Calculated properties

Compound & Symmetry & Case & expt. & Method & Remark & Cell volume per atom [Å³ per atom] \\
\hline
4H-zinc sulfide & - & relaxed from P63mc & volume = 19.81 Å³/atom (4-layer polytype, diffraction) & PBE & - & 20.2 \\
Bi2Pd & I4/mmm & - & volume = 24.46 Å³/atom (diffraction) & LDA & - & 23.5 \\
Mn3 O12 Y4 Zn1 & P-1, no. 2 & - & - & PBE+U & - & 11.5 \\
H4 Ti1 Zr1 & C2/m, no. 12 & biaxial ε∥ = -3%, (001) plane & - & PBEsol & - & 7.9 \\
Al1 Bi2 Fe1 O6 & R3, no. 146 & -1.5% [0001] uniaxial strain & - & WC & not the ground state & 11.6 \\
Ag1 Ni1 Rh6 & P-6m2, no. 187 & - & - & PBEsol & - & 13.6 \\
S1 Sn2 Te1 & P4/mmm, no. 123 & - & - & r2SCAN & - & 28.8 \\
Ga1 K1 S1 Te1 & R3m, no. 160 & - & - & PET-MAD-S 1.6+D3(BJ) (machine-learned potential) & - & 33.7 \\
CsLaO2 & P63/mmc & - & - & MACE-MPA-0 (machine-learned potential) & - & 21.7 \\
Ge1 Si1 & P3m1, no. 156 & +1% [1-100] uniaxial strain & - & LDA & - & 21.0 \\
S4 Sn1 Ti1 & P-3m1, no. 164 & - & - & vdW-DF & - & 23.4 \\
Ba1 Nb2 O6 Sr1 & Fm-3m, no. 225 & - & - & MACE-MPA-0 (machine-learned potential) & - & 13.9 \\